Simulation summary

Formula & Space group & System & Functional & Result & lab value \\
\hline
Ti$_{4}$Li$_{2}$O$_{9}$ & #158 & (01$\bar{1}$3) facet & r2SCAN & surface energy σ 1.18 J/m² & - \\
WC-type RuB & - & (30$\bar{3}$1) facet & r2SCAN & surface energy σ 3.11 J/m² & - \\
Mo$_{2}$SiS$_{6}$ & #164 & - & HSE06 & calculated band gap 1.19 eV & - \\
Ga$_{3}$CuSr & #107 & - & LDA & compression modulus 74 GPa & - \\
Ti$_{5}$B$_{4}$C$_{3}$ & #164 & - & r2SCAN & compression modulus 256 GPa & - \\
Na3BiSe3 & R3c & - & r2SCAN & high-frequency dielectric constant ε$_{∞}$ (r2SCAN) 6.33 & - \\
YTiSbO6 & Pna21 & - & r2SCAN & compression modulus 183 GPa & - \\
Al$_{3}$CuMg$_{2}$ & #194 & - & r2SCAN with the coupling to phonons & r2SCAN Sommerfeld coefficient 6.57 mJ/(mol K²) & - \\
BeSc2Se4 & Pnma & - & r2SCAN & compression modulus 67 GPa & - \\
SnCdRu$_{4}$Nb$_{2}$ & #141 & - & r2SCAN+rVV10 & atomic volume 15.7 Å³ per atom & - \\
TiBi$_{3}$O$_{7}$ & #20 & - & r2SCAN, with independent particles & film extinction coefficient at 365 nm 0.57; optical constant n of the film at a wavelength of 365 nm 2.85 & - \\
Ga$_{2}$Nb$_{5}$Si & #140 & spin-orbit: if heavy & r2SCAN & ρ(300 K) for 8 nm × 8 nm wire (r2SCAN, SOC-corrected where applicable) 55.0 micro-ohm cm & - \\
LiRuO3 & R3c & - & r2SCAN & magnetic moment 0.00 μB/atom & - \\
NiMgO$_{2}$ & #166 & - & r2SCAN+U & atomic volume 9.2 Å³ per atom & - \\
PbTl$_{4}$O$_{3}$ & #8 & - & rev-vdW-DF2 & calculated density 9.98 g/cm³; decomposition energy ΔE$_{d}$ (compound minus competing phases) 39 meV per atom & - \\
Ti$_{2}$AlLiN$_{4}$ & #10 & - & r2SCAN & magnetic moment 0.00 μB/atom & - \\
Be$_{2}$ZnHgTe$_{4}$ & #115 & - & HSE06 & hole Fermi surface complexity factor (HSE06) 0.8; HSE06 hole effective mass along the lightest direction 0.27 m_0; largest principal hole effective mass (HSE06) 0.47 m_0; min[E$_{VB1}$(k) − E$_{VB2}$(k)] for the top two valence bands near the VBM (HSE06) 0.18 eV; assured valence-band Fermi surface complexity factor N$_{v}$*K* from HSE06 0.8; assured m*$_{DOS}$,h (HSE06) 0.28 m_0 & - \\
B3 BeS & - & temperature: 300, mass of: S, mass: 79.0 & Boltzmann equation in the hybrid HSE06, with S's mass set to 79 & κ$_{C}$/(κ$_{P}$ + κ$_{C}$) at T = 300 K (phonon BTE, HSE06, mass substitution on one element) 0.21 %; four-phonon scattering fraction for heat-carrying phonons at 300 K (BTE, HSE06, one element's mass changed) 11.7 %; MFP above which phonons carry half of the heat at 300 K (HSE06 Boltzmann transport, mass of one element altered) 198.9 nm; a-axis phonon thermal conductivity κ$_{ph}$ at T = 300 K from HSE06 Boltzmann transport with one element's mass artificially changed 178.72 W/m·K; HSE06 phonon thermal conductivity in the b direction at 300 K from Boltzmann transport theory with one element's mass artificially altered 178.72 W/m·K; lattice thermal conductivity along the c axis at 300 K (BTE, HSE06) with the atomic mass of one element altered 178.72 W/m·K & - \\
brownmillerite-type Fe$_{2}$Sr$_{2}$O$_{5}$ & #46 & - & r2SCAN+U & magnetic moment 0.00 μB/atom & - \\
Co$_{4}$K$_{2}$AsTe$_{3}$ & #38 & - & r2SCAN & atomic volume 24.1 Å³ per atom & - \\
Au$_{2}$BaS$_{2}$ & #141 & temperature: 600, bands: hse06, carriers: holes, doping: 19 & AMSET without the carriers' screening of phonons (r2SCAN's bands fitted to HSE06's, with spin-orbit coupling) & p-type carrier mobility at 600 K computed with AMSET 4 cm² V⁻¹ s⁻¹; AMSET hole mobility along the second-best axis at 600 K 6 cm² V⁻¹ s⁻¹; relative contribution of polar optical phonons to hole scattering in the pure crystal at 600 K 99 %; inverse hole lifetime due to polar phonons in the impurity-free crystal at 600 K 496.8 per ps; AMSET carrier mobility at a p-type doping level of 10¹⁹ cm⁻³ and T = 600 K 4 cm² V⁻¹ s⁻¹; electrical conductivity σ computed with AMSET for 10¹⁹ cm⁻³ hole doping at 600 K 7 S/cm & - \\
Li2BeGe & F-43m & - & r2SCAN+rVV10 & calculated density 3.27 g/cm³; decomposition energy ΔE$_{d}$ (compound minus competing phases) 49 meV per atom; cohesive energy (E$_{coh}$) 3.04 eV/atom & - \\
Tm$_{2}$O$_{3}$ & #167 & - & HSE06 & formation energy -3.75 eV/atom & Tm2O3 (Ia-3): formation enthalpy -1889 kJ/mol, or -3.915 eV/atom (powder, 298 K, combustion calorimetry) \\
CdAg$_{4}$Ba & #187 & spin-orbit: if heavy & phonons alone in r2SCAN, at 300 K & resistivity due to electron-phonon scattering at 300 K 14.03 micro-ohm cm; electronic mean free path ℓ at T = 300 K from r²SCAN, with any spin–orbit coupling correction included 11.0 nm & - \\
brannerite-type V$_{2}$MnO$_{6}$ & - & - & PBEsol+U & ion-clamped dielectric constant 6.51; lowest Γ-point optical vibrational wavenumber 127 cm⁻¹; highest phonon frequency at Γ with the non-analytical term correction 923 cm⁻¹; birefringence Δn at zero frequency 2.00; ω$_{min}$ of the polar optical modes 127 cm⁻¹ & - \\
TiPb$_{2}$O$_{4}$ & #135 & (110) facet & r2SCAN & surface energy σ 0.38 J/m² & - \\
Sb$_{2}$Te$_{3}$ & #62 & - & HSE06 & calculated band gap 0.65 eV & Sb2Te3 (tetradymite, R-3m): band gap 0.3 eV (298 K) \\
AlTi3N4 & Pm-3m & - & r2SCAN & r2SCAN pairing gap variation over the Fermi surface, with spin-orbit correction if any 96 %; clean-limit London penetration depth 39 nm; clean-limit coherence length (r2SCAN, with any SOC correction) 52 nm; λ⟨ω²⟩ (r2SCAN, with any SOC correction) 1119 meV²; logarithmic average phonon frequency ω$_{log}$ in r2SCAN, including any spin-orbit correction 30.6 meV & - \\
Sc$_{2}$Si$_{4}$O$_{11}$ & #20 & - & r2SCAN & compression modulus 118 GPa & - \\
Ba4GaSb3O12 & I41/amd & - & perturbation theory for the dielectric response (r2SCAN) & high-frequency dielectric constant ε$_{∞}$ used in the polaron model 6.32 & - \\
ordered Mg$_{0.8}$Cd$_{0.2}$S & #166 & - & r2SCAN & shear modulus G 52 GPa; elastic modulus 128 GPa & - \\
CuLi2S4V & #121 & - & r2SCAN & κ$_{L}$ along a at 300 K (BTE, r2SCAN) 5.60 W/m·K; lattice thermal conductivity along the b axis at 300 K (BTE, r2SCAN) 5.60 W/m·K; κ$_{L}$ along c at 300 K (r2SCAN-BTE) 3.33 W/m·K; κ-weighted median phonon MFP (r2SCAN, BTE, 300 K) 58.5 nm; average lattice thermal conductivity κ$_{L}$ at 300 K without isotope scattering (Boltzmann transport equation, r2SCAN) 4.88 W/m·K; r2SCAN BTE 4ph share of heat-carrying phonon scattering at T = 300 K 18.9 % & - \\